Computed values

Formula, Symmetry, Case, Method, Remark, Calculated electronic band gap [eV], experiment
orthorhombic TiNb2ON4, "Cmcm, #63", -, HSE06, -, 2.10, -
rhombohedral FrLaO2, "R-3m, #166", -, HSE06, -, 3.82, -
cubic RbBH4, "F-43m, #216", -, r2SCAN, -, 6.35, -
orthorhombic CuHgAlTe3, "C222_1, #20", -, HSE06, -, 1.29, -
Na2TiTeO6, R3, -, HSE06, -, 4.43, -
orthorhombic SnI2Cl4, "Pca2_1, #29", -, HSE06, -, 1.96, -
orthorhombic KNa2Bi, "Pnma, #62", -, HSE06, -, 0.32, -
hexagonal In2TiF6, "P6_3mc, #186", -, G0W0 with spin-orbit coupling, -, 5.19, -
orthorhombic Tl2BiF5, "Fmm2, #42", -, G0W0 with spin-orbit coupling, -, 5.67, -
hexagonal Sr2UN3Br, "P-6m2, #187", -, r2SCAN, -, 0.75, -
Cd5Zr2S4Cl10, P-3m1, -, HSE06+D3, -, 2.07, -
CaWN3, C2/m, -, HSE06, -, 1.45, -
shandite-type Ni3Sn2S2, "R-3m, #166", -, HSE06, -, 0.00, "band gap = 0 eV (metallic, no gap)"
RbMnSb, P4/nmm, -, HSE06, -, 1.69, -
UO3, Cmcm, -, HSE06, -, 3.58, UO3 (phase not stated): band gap = 2.3 eV
monoclinic LiBH3, "C2/c, #15", -, r2SCAN, -, 5.31, -
cubic ScCu2Tl, "Fm-3m, #225", -, r2SCAN, -, 0.00, -
rhombohedral NiSe, -, -, HSE06, -, 0.00, -
hexagonal RbBa(CO3)F, "P-6m2, #187", -, GW (G0W0@r2SCAN), -, 7.25, -
orthorhombic Tl3(BH4)Br2, "C222, #21", -, G0W0 with spin-orbit coupling, -, 2.98, -
β-KBiP2Se6, -, -, HSE06, -, 2.50, -
monoclinic Pr4Sc3Rh5O18, "P2_1/c, #14", -, HSE06, 4f levels left out, 2.53, -
tetragonal BaPd2Cd2, "I4/mmm, #139", -, r2SCAN, -, 0.00, -
rhombohedral BiBr3, "R-3, #148", -, HSE06+D3, -, 3.50, -
rhombohedral Pb2InTaO6, "R3, #146", -, HSE06, -, 4.05, -
In2SiF6, Fm-3m, -, HSE06, -, 4.89, -
K2TiS3, Cmcm, -, HSE06, -, 2.10, -
Ca5As3H, P63/mcm, no spin, HSE06, -, 1.10, -
hexagonal CaIn3, "P6_3/mmc, #194", NSP calculation, r2SCAN, -, 0.00, -
cubic TiMoRe2, "Fm-3m, #225", -, r2SCAN, -, 0.00, -
orthorhombic CsBi3Se5, "Pnma, #62", -, HSE06, -, 1.65, -
monoclinic MgNb2O4, "C2/m, #12", -, r2SCAN, -, 0.18, -